| formula | space group | system | method | remark | theoretical smallest valence-to-conduction band gap at the same k-point [eV] | measured |
|---|---|---|---|---|---|---|
| HfO2 | Pbca | (001) surface, 10.1 Å film | DFT (PBEsol) | - | 3.652 | bulk HfO2 (phase not stated): smallest direct gap 5.9 eV |
| Ta₂O₅ (tantalum oxide) | Cmmm | (100) face, 9.7-Å-thick slab | DFT (PBEsol) | - | 2.276 | bulk Ta2O5 (Amm2): band gap 4.0 eV (powder, diffuse reflectance) |
| YNbO₄ (yttrium niobium oxide) | P2₁ | (100) face, 10.2-Å-thick slab | DFT (PBE) | - | 2.740 | YNbO4 (C2/c): optical gap 4.4 eV (at an unstated temperature, from Tauc plots of transmittance, on a single crystal) |
| CaMgC4 | Cm | - | HSE06@PBE | - | 4.241 | - |
| InSe (indium selenide) | R3m | 2D slab, 2-layer slab | HSE06@PBE | - | 1.742 | bulk InSe (rhombohedral, R3m): smallest direct gap 1.35 eV |
| BN | P6̄m2 | - | hybrid DFT (HSE06) | - | 5.806 | BN (hexagonal (h-BN), P63/mmc): smallest direct gap 6.45 eV (film, doped, 300 K, photocurrent excitation spectroscopy) |
| TiGe₂O₆ | C2 | - | PBE+U | - | 4.025 | - |
| Al₃NAs₂(100) | I4̄m2 | 3.8-Å-thick slab | DFT (PBE) | - | 0.978 | - |
| PbSnTe2 | P4/mmm | (110) surface, 16.2 Å film | HSE06@PBE | - | 0.689 | - |
| InCl (indium chloride) | Cmcm | (001) face, 11.2-Å-thick slab | DFT (PBEsol) | - | 1.714 | - |
| pyrite-type CdS₂(001) | - | 9.4-Å-thick slab | HSE06@PBE | - | 2.420 | - |
| ordered Sn₀.₂₅Si₀.₂₅Ge₀.₅(110) | I4̄2d | slab thickness 8.2 Å, H-passivated | HSE06@PBE | - | 1.726 | - |
| Ga₃PAs₂ | Imm2 | - | rVV10 | - | 0.742 | - |
| ordered Mg₀.₅Zn₀.₅Se | R3m | - | DFT (PBE) | - | 1.560 | - |
| BiBaO₂Cl(100) | Cmcm | 8.7-Å-thick slab | r2SCAN+D3(BJ) | - | 2.134 | bulk BiBaO2Cl (Cmcm): band gap 3.71 eV (powder, UV-vis diffuse reflectance) |
| In4GaAlN6 | Cm | (010) surface, 5.1 Å film | PBE0@PBE | - | 1.978 | - |
| ordered In₀.₂Ga₀.₈As(100) | I4̄ | 4.6-Å-thick slab | DFT (PBEsol) | - | 0.484 | In0.2Ga0.8As (alloy, F-43m): band gap 1.13 eV (film, 300 K, direct, epitaxial single crystal on (100) GaAs, n = 1e17 to 1e18 cm-3, electroreflectance) |
| HgCd₃Cl₅Br₃ | Cm | 2D slab, 2-layer slab | GLLB-SC | - | 4.301 | - |
| CdI2-type MgBr2 | P-3m1 | - | DFT (PBE) | - | 4.384 | band gap 8.2 eV |
| SnSSe | C2/m | - | hybrid DFT (HSE06) | - | 1.729 | - |
| CuTe₂I(110) | P2₁/c | 8.0-Å-thick slab | hybrid DFT (HSE06) | doubtful: the step to a band edge, which was taken from another method's bands, may not hold here | 0.370 | bulk CuTe2I (P21/c): optical gap 1.2 eV (single crystal, 298 K, spectral reflectance) |
| GaAl₃As₃Bi(112̄0) | R3m | 8.3-Å-thick slab | DFT (r2SCAN) | - | 1.393 | - |
| Ga2AlAs3 | Imm2 | - | RPBE | - | 0.747 | - |
| zinc-blende CdS(110) | F4̄3m | 6.2-Å-thick slab | PBE0@PBE | - | 3.434 | bulk CdS (sphalerite, F-43m): band gap 2.42 eV (298 K) |